Computed values

C6H8B2O4 (P-1), -1.2% biaxial strain in the (010) plane | G0W0+BSE | binding energy of the lowest zero-momentum exciton: 1.488 eV | optical gap (lowest bright exciton): 4.401 eV | RI at 589 nm (incl. excitons): 1.746
ordered MnNi₂Si₀.₅Ge₀.₅ (No. 123) | PBEsol+SOC | net spin moment: 0.92 μB/atom
FeMoV₂ (No. 225) | HSE06 | bulk modulus B_0: 249 GPa
MoTi₃N₄ (No. 166) | MACE-MPA-0 (machine-learned potential) | C44: 168.6 GPa | Hill-averaged Poisson ratio: 0.289 | speed of sound (longitudinal, polycrystalline): 8.207 km s⁻¹ | polycrystalline transverse sound velocity: 4.468 km s⁻¹ | θ_D from elastic constants: 694.2 K
Al₃AgNiPtZr₃ (No. 174) | mBEEF | density of states within about 0.2 eV of the Fermi energy: 0.539 states/eV per atom
Hg₂Au₂La (No. 139) | AM05 | density of states within about 0.2 eV of the Fermi energy: 0.463 states/eV per atom
ZnSiPAs (No. 9) | PBEsol (remark: doubtful) | average electronic part of the relative permittivity: 11.85 | static refractive index n(0) averaged over directions: 3.442
ordered Ba₀.₈Sr₀.₂Te (No. 166) | r2SCAN | a: 4.943 angstrom | length of lattice vector c: 60.59 angstrom | density ρ: 4.954 g/cm^3 | mean NN distance: 3.485 angstrom
tetragonal SnSrO₃ (No. 140), -2.4% uniaxial strain along [110] | r2SCAN | lowest photon energy hν with α ≥ 10 μm⁻¹: 4.223 eV | R at 589 nm: 11.28 % | refractive index at 589 nm: 2.011 | k at 589 nm: 0.000 | refractive index at 193 nm: 2.302 | k at 193 nm: 0.326
Cd₃SSeTe (No. 44) | BLYP+D3(BJ) | electron effective mass m*: 0.07 m₀
ordered Ga₀.₃₇₅Al₀.₆₂₅P₀.₁₂₅As₀.₈₇₅ (No. 6) | r2SCAN | calculated E_gap: 1.51 eV
MoV₄Ti (No. 216) | PBEsol | speed of sound (longitudinal, polycrystalline): 5.954 km s⁻¹ | polycrystalline transverse sound velocity: 2.250 km s⁻¹ | θ_D from elastic constants: 315.1 K
ordered W₀.₅Mo₀.₅S₁.₅Te₀.₅, nanosheet, +1.6% biaxial strain in its plane | PBEsol | electron effective mass m*: 0.43 m₀
Ni₇Pt (No. 187), +2.4% biaxial strain in the (0001) plane | SevenNet-l3i5 (machine-learned potential) | volume: 11.8 A^3/atom
Ni₄PdCo₂Fe (No. 115) | LDA | net spin moment: 1.10 μB/atom
USi3 (Pm-3m), +1.5% biaxial strain in the (001) plane, other dimensions held | LDA+SOC | calculated E_gap: 0.00 eV [measured: unstrained USi3 (Pm-3m): band gap 0 eV (a metal, no gap)]
double perovskite NbAlSr₂O₆, +3% biaxial strain in the (001) plane | HSE06 | volume: 12.2 A^3/atom
AgPdCaSi₂ (No. 119) | PBEsol | density of states within about 0.2 eV of the Fermi energy: 0.432 states/eV per atom | G_Hill: 45.09 GPa | modulus of elasticity (Hill average): 118.4 GPa | C11: 162.9 GPa | C12: 53.37 GPa | C13: 87.69 GPa
Sn3Se4 (C2/m), -3% biaxial strain in the (001) plane, other dimensions held | PBEsol | density of states within about 0.2 eV of the Fermi energy: 0.345 states/eV per atom | total energy per atom referenced to zero strain: 16.36 meV/atom | direction-averaged in-plane stress σ_ip (positive for tension): -3.383 GPa
AlNiTlF₆ (No. 149), +3.6% biaxial strain in the (0001) plane | RS-DDH | maximum local spin moment: 1.829 Bohr magnetons
BiO₂ (No. 15), -3% biaxial strain in the (100) plane | PBEsol (remark: doubtful) | orientationally averaged effective hole mass (harmonic average): 1.292 m₀
Ca₂Sr₂Sb₂S (No. 139) | PBEsol | softest optical mode frequency at q = 0 (negative if unstable): 50.30 cm⁻¹
InCu₄Co (No. 216), +1.6% biaxial strain in the (001) plane | LDA | density of states within about 0.2 eV of the Fermi energy: 0.821 states/eV per atom | near-E_F spin polarization: -49.30 % | maximum local spin moment: 1.011 Bohr magnetons
Ni₄Re (No. 87) | r2SCAN+rVV10 | volume: 11.1 A^3/atom
Co₂C (No. 162), on the lattice of Co2N | PBEsol+DMFT | largest screened d-shell local moment in the paramagnetic phase: 0.251 Bohr magnetons | maximum instantaneous local moment of a d shell: 1.456 Bohr magnetons | effective mass enhancement: 1.605
MnFe4Pt3Pd4 (Pmmm), +4.5% shear strain between [100] and [010] | HSE06 (remark: not the ground state) | density of states within about 0.4 eV of the Fermi energy: 0.333 states/eV per atom | near-E_F spin polarization: -31.91 % | maximum local spin moment: 4.240 Bohr magnetons
B₄PAsSb₂ (No. 25) | r2SCAN | calculated E_gap: 0.36 eV
In2Al3P5 (R3m), +1% biaxial strain in the (0001) plane | GFN1-xTB (tight binding) | total energy per atom referenced to zero strain: 1.812 meV/atom | direction-averaged in-plane stress σ_ip (positive for tension): 1.261 GPa
Y₂O₂Te (No. 139), -1% biaxial strain in the (110) plane | optB88-vdW (remark: doubtful) | electron effective mass m*: 2.09 m₀
α-nitrogen (N), -2.4% uniaxial strain along [110] | rev-vdW-DF2 | volume: 20.8 A^3/atom
SnMgN₂ (No. 166) | HSE06 | formation energy per atom: -0.28 eV per atom
Al₂NiPt₄Ge₃ (No. 38) | PBEsol | density of states within about 0.2 eV of the Fermi energy: 0.395 states/eV per atom